Calculated properties

La1 Nb3 O12 W1 [Pm] by r²SCAN → volume 14.2 Å³/atom
Cs2KCdCl5 [Ima2] by r2SCAN+rVV10 → volume 34.1 Å³/atom
Be3 Eu4 F2 Ge3 [R3m] by r²SCAN → volume 19.2 Å³/atom
Ca1 Mn1 O4 [I4₁/a] by r²SCAN → volume 12.2 Å³/atom
Li2 O6 Si1 Te1 [P3̄1c] by r2SCAN+rVV10 → volume 10.1 Å³/atom
NaCrSe [P4/nmm] by r²SCAN → volume 20.4 Å³/atom
orthorhombic lanthanum iron oxide [Pnma] by HSE06 → volume 12.1 Å³/atom [experiment: volume 12.14 Å³/atom (275 K, diffraction)]
Br9 Cs2 In3 [P3̄m1] by r²SCAN → volume 34.7 Å³/atom
TlO [R-3m] by HSE06+D3 → volume 16.0 Å³/atom
H6 Th1 Ti2 [Imm2] by r²SCAN → volume 9.1 Å³/atom
ordered Cs₀.₅Li₀.₅F [Pnma] by r²SCAN → volume 17.9 Å³/atom [experiment: Cs0.5Li0.5F (C2/c): volume 17.88 Å³/atom (diffraction)]
Cu1 Pd2 Pt1 [Imma] by r²SCAN → volume 14.2 Å³/atom